{"compound": "K2NaGdCl6", "space_group": "I4/m", "method": "r²SCAN+rVV10", "remark": "the magnetic order is undecided", "maximum local moment m_max [Bohr magnetons]": 6.94, "magnetization [T]": 0.29, "energy gain of the FM state over the most stable alternative spin configuration [meV per magnetic atom]": 0.0}
{"compound": "Zn4MnN4F", "space_group": "I-4", "method": "r²SCAN+rVV10", "maximum local moment m_max [Bohr magnetons]": 1.64, "magnetization [T]": 0.20, "energy gain of the FM state over the most stable alternative spin configuration [meV per magnetic atom]": 1.5}
{"compound": "MnPdF6", "space_group": "Fm-3m", "method": "r²SCAN+U", "maximum local moment m_max [Bohr magnetons]": 2.81, "magnetization [T]": 0.48, "energy gain of the FM state over the most stable alternative spin configuration [meV per magnetic atom]": 65}
{"compound": "monoclinic Mn2Cl5 (manganese chloride)", "space_group": "No. 12", "method": "r²SCAN+rVV10", "maximum local moment m_max [Bohr magnetons]": 4.38, "magnetization [T]": 0.00, "energy gain of the FM state over the most stable alternative spin configuration [meV per magnetic atom]": -6}
{"compound": "monoclinic (NO2)CoNF4", "space_group": "No. 10", "method": "r²SCAN+U+rVV10", "maximum local moment m_max [Bohr magnetons]": 3.07, "magnetization [T]": 0.00, "energy gain of the FM state over the most stable alternative spin configuration [meV per magnetic atom]": -74}
{"compound": "cubic HfFe intermetallic", "space_group": "No. 221", "method": "r2SCAN", "maximum local moment m_max [Bohr magnetons]": 0.92, "magnetization [T]": 0.00, "modulus of the electron spin polarization P(EF) [%]": 0.0, "energy gain of the FM state over the most stable alternative spin configuration [meV per magnetic atom]": -14}
{"compound": "LiMnAs", "space_group": "P4/nmm", "expt.": "ordered moment 3.72 μB (for Mn, at 1.6 K, by neutron diffraction, on a powder)", "method": "PBE", "maximum local moment m_max [Bohr magnetons]": 3.54, "magnetization [T]": 0.00, "energy gain of the FM state over the most stable alternative spin configuration [meV per magnetic atom]": -468}
{"compound": "Ba2Mn2NiSb4", "space_group": "P4mm", "method": "r2SCAN", "maximum local moment m_max [Bohr magnetons]": 4.20, "magnetization [T]": 0.00, "modulus of the electron spin polarization P(EF) [%]": 0.0, "energy gain of the FM state over the most stable alternative spin configuration [meV per magnetic atom]": -243.1}